Task: estimate the r²SCAN+rVV10 result for rhombohedral K₃Tb₃ThSe₈ (R-3m, rhombohedral).
Answer: ΔHf -2.0 eV/atom

Q: What does r²SCAN+rVV10 give for rhombohedral K₃Y₃US₈ (R-3m, rhombohedral)?
A: The ΔHf is -2.1 eV/atom.

Q: What does DFT-r2SCAN give for orthorhombic W₂Mo (Fmmm, orthorhombic)?
A: The ΔHf is 0.0 eV/atom.

Q: What does DFT-r2SCAN give for cubic PdSi₂ (Fm-3m, cubic)?
A: The ΔHf is -0.1 eV/atom.

Q: What does r²SCAN+rVV10 give for CsCdInBr4 (P21/m)?
A: The ΔHf is -1.2 eV/atom.

Task: estimate the r²SCAN+rVV10 result for Y5Sb3 (P63/mcm).
Answer: ΔHf -1.1 eV/atom
Measurements on it find a formation enthalpy of -888.4 kJ/mol (powder, high-temperature direct synthesis calorimetry).

Q: What does r²SCAN+rVV10 give for tetragonal Al₂SbP (I-42d, tetragonal)?
A: The ΔHf is -0.4 eV/atom.

Task: estimate the r²SCAN+U+rVV10 result for triclinic C₅H₆N₂NiO₆ (P-1, triclinic).
Answer: ΔHf -0.8 eV/atom

Task: estimate the r²SCAN+rVV10 result for NaTl2InCl6 (P21/c).
Answer: ΔHf -1.5 eV/atom

Q: What does r²SCAN+rVV10 give for orthorhombic LiPbPaS₄ (Imma, orthorhombic)?
A: The ΔHf is -1.4 eV/atom.

Q: What does r²SCAN+U give for orthorhombic CaMg₂VF₈ (Cmmm, orthorhombic)?
A: The ΔHf is -3.7 eV/atom.

Task: estimate the r²SCAN+rVV10 result for beta-CsSb (P21/c).
Answer: ΔHf -0.6 eV/atom

Q: What does DFT-r2SCAN give for orthorhombic PbC₄N₆ (Pnma, orthorhombic)?
A: The ΔHf is 0.3 eV/atom.

Task: estimate the DFT-r2SCAN result for rhombohedral FrRb₃Au₄ (R-3m, rhombohedral).
Answer: ΔHf -0.3 eV/atom

Task: estimate the DFT-r2SCAN result for orthorhombic MgRuCuZn (Pmmm, orthorhombic).
Answer: ΔHf -0.1 eV/atom

Q: What does DFT-r2SCAN give for monoclinic Y₆C₂NS₃ (C2/m, monoclinic)?
A: The ΔHf is -1.8 eV/atom.

Task: estimate the DFT-r2SCAN result for hexagonal LaScNi₄Ga₂ (P-6m2, hexagonal).
Answer: ΔHf -0.5 eV/atom

Q: What does r²SCAN+rVV10 give for monoclinic Rb₃Ac₂USe₆ (C2/m, monoclinic)?
A: The ΔHf is -1.9 eV/atom.

Task: estimate the DFT-r2SCAN result for V4CoRu5 (P4/mmm).
Answer: ΔHf -0.2 eV/atom

Q: What does r²SCAN+rVV10 give for cubic Cs₂TlPCl₆ (Fm-3m, cubic)?
A: The ΔHf is -1.5 eV/atom.

Task: estimate the r²SCAN+rVV10 result for Rb2CeErSe4 (P2/m).
Answer: ΔHf -2.0 eV/atom

Task: estimate the r²SCAN+rVV10 result for SnSbTe2 (P4/mmm).
Answer: ΔHf -0.1 eV/atom

Task: estimate the DFT-r2SCAN result for Fe7Ni2 (P-3m1).
Answer: ΔHf 0.0 eV/atom

Task: estimate the DFT-r2SCAN result for Cs6VF12 (R-3).
Answer: ΔHf -2.8 eV/atom